Simulation summary

When MgZn$_2$SSe$_2$ in #119 ((100) biaxial strain, ε = +1%) is calculated with PBEsol, the volume is 22.7 Å³/atom.
When CrRh4CuGa2 in P4/mmm (at 2.5 GPa) is calculated with PBEsol, the volume is 12.9 Å³/atom.
When Li$_2$Sr$_2$PBi in #187 is calculated with HSE06, the volume is 25.7 Å³/atom.
When IBr$_3$ in #2 (pressurized to 2 GPa) is calculated with r2SCAN+D3(BJ)-ATM, the volume is 31.1 Å³/atom.
When Ca4Au4AsP3 in Imm2 is calculated with PET-OMat-S+D3(BJ) (machine-learned potential), the volume is 20.5 Å³/atom.
When Lu2Sn2O7 in Fd-3m is calculated with r2SCAN, the volume is 12.4 Å³/atom.
We ran PBEsol on D019 WCo$_3$ in #194 ((10-10) biaxial strain, ε = -1.5%) and found that its volume is 10.9 Å³/atom. Measurements on unstrained WCo3 (P63/mmc) find a volume of 11.69 Å³/atom (diffraction).
We ran PBEsol on RbAuSe in #63 and found that its volume is 32.0 Å³/atom. When it is measured, the volume is 31.76 Å³/atom (diffraction).
We ran PET-OMAD-S (machine-learned potential) on Y$_2$ZrN$_3$ in #164 (pressurized to 12 GPa) and found that its volume is 12.5 Å³/atom.
When MoW3O12 in P1 is calculated with HSE06, the volume is 13.7 Å³/atom.
When BeZnTe$_2$ in #115 (+0.8% strain applied along the [110] axis) is calculated with r2SCAN, the volume is 25.6 Å³/atom.
We ran r2SCAN on PtAu$_3$ in #123 and found that its volume is 16.9 Å³/atom.
We ran PET-OMat-S (machine-learned potential) on MgLuZn in #189 and found that its volume is 21.6 Å³/atom.
When Ag2CuSiTe4 in I-42m (+1% uniaxial strain along [001]) is calculated with r2SCAN, the volume is 28.7 Å³/atom.
We ran LDA on ScIn2AlN4 in Cmmm (-2% uniaxial strain along [001]) and found that its volume is 10.9 Å³/atom.
We ran MS0 on Hf$_3$MoSi$_2$ in #10 and found that its volume is 17.2 Å³/atom.
We ran PET-MAD-S 1.6 (machine-learned potential) on YSF in #186 and found that its volume is 19.2 Å³/atom. In experiments on YSF (P63/mmc), the volume is 19.75 Å³/atom (diffraction).
When Fe2NiB2 in P2/m is calculated with r2SCAN+rVV10, the volume is 8.7 Å³/atom.
When Hf$_3$TaN in #221 is calculated with MS0, the volume is 17.1 Å³/atom.
When Zr$_2$VN$_3$ in #12 is calculated with PBEsol, the volume is 10.9 Å³/atom.
We ran HSE06 on TaRu$_2$Ag in #119 and found that its volume is 15.0 Å³/atom.
When Rb$_2$BiSbO$_4$ in #5 (-1.5% strain applied along the [100] axis) is calculated with CHGNet 0.3.0+D3(BJ) (machine-learned potential), the volume is 20.4 Å³/atom.
We ran TM on Au$_2$InAlS$_2$Se$_2$ in #1 and found that its volume is 23.4 Å³/atom.
When M-type LuTaO$_4$ in #15 (-0.5% strain applied along the [001] axis) is calculated with PET-MAD-S 1.6 (machine-learned potential), the volume is 11.8 Å³/atom. In the lab, unstrained LuTaO4 (P2/c) shows a volume of 11.92 Å³/atom (diffraction).